First-principles data

[rev-vdW-DF2] ScHf3Ti2 [P-62m, hexagonal]: average DOS within approximately ±0.2 eV of the Fermi level = 0.834 states/eV per atom
[AM05] V6C3N2 [C2/m]: average DOS within approximately ±0.4 eV of the Fermi level = 0.603 states/eV per atom
[PBEsol] LuScCu4O8 [I-4]: bulk modulus = 182 GPa
[r2SCAN+D3(BJ)] BiSb3Te4S2 [Pm, monoclinic]: atomic volume = 30.4 Å3/atom
[mBEEF] AgAlTe2 [P-4m2, tetragonal]: hole conductivity effective mass (directional harmonic mean) = 0.300 m₀
[HSE06] α′-Ga2S3 [Cc, monoclinic]: theoretical band-gap energy = 2.92 eV; vs observed: band gap 3.2 eV
[r²SCAN] NiAl [P213] (remark: without LO-TO splitting): highest-frequency Γ mode without LO–TO splitting = 402 1/cm
[rVV10] InSbSe3 [P21/m, monoclinic]: ΔEf = -0.36 eV atom⁻¹
[RS-DDH] BeZn4Se3Te2 [Imm2, orthorhombic], -1.5% strain applied along the [010] axis: theoretical band-gap energy = 2.32 eV
[LDA] BiSb3S6 [Cm]: atomic volume = 23.8 Å3/atom
[SCAN] Rh3Al [I4/mmm], on the lattice of Ag3Al: average DOS within approximately ±0.2 eV of the Fermi level = 1.114 states/eV per atom, average vF = 1.877 10⁵ m/s
[MACE-MPA-0 (machine-learned potential)] Rh4AgLi [Pmmm, orthorhombic], strained +2.4% in shear between [010] and [001]: total energy per atom referenced to zero strain = 1.864 meV per atom, shear stress τ = 1.734 GPa
[PET-OMAD-S (machine-learned potential)] alpha-cristobalite GeO2, (110) biaxial strain, ε = +3%: total energy per atom referenced to zero strain = 3.270 meV per atom, mean biaxial stress (tension positive) = 1.165 GPa
[r²SCAN] TaRu5Si4 [P4/mmm], at 8 GPa (remark: without LO-TO splitting): highest-frequency Γ mode without LO–TO splitting = 478 1/cm
[PBEsol] AgAlSnTe4 [I-4, tetragonal]: atomic volume = 32.1 Å3/atom
[HSE06+D3(BJ)] WSe2 [P63mc, hexagonal]: theoretical Eg (direct) = 1.986 eV; vs observed: WSe2 (P63/mmc): smallest direct gap 1.69 eV (0 K, reflectance of the A exciton)
[LC-ωPBE] KNaLi2Be4P4 [C2/m, monoclinic]: atomic volume = 16.1 Å3/atom
[r²SCAN] CsAu [Cmcm, orthorhombic]: theoretical Eg (direct) = 0.458 eV
[r²SCAN] double perovskite Cs2NaInBr6: a = 11.17 Å, D_calc = 4.204 g/cm³, average nearest-neighbor distance ⟨dNN⟩ = 2.961 Å
[SevenNet-l3i5 (machine-learned potential)] Hf2Zr3VN6 [P-62m, hexagonal]: bulk modulus = 222 GPa
[HISS+SOC] Cs2AgRhCl6 [Fm-3m, cubic]: theoretical band-gap energy = 3.01 eV
[LDA] BaCaNb2O6 [Fm-3m, cubic], under 7.5 GPa: average DOS within approximately ±0.2 eV of the Fermi level = 0.214 states/eV per atom
[r²SCAN] In2Ga5As7 [R3m], on the lattice of In2Ga5P7: theoretical Eg (direct) = 0.933 eV
[MACE-MPA-0+D3(BJ) (machine-learned potential)] Ba2Sb2O5 [P21/c, monoclinic] (remark: without LO-TO splitting): highest-frequency Γ mode without LO–TO splitting = 623 1/cm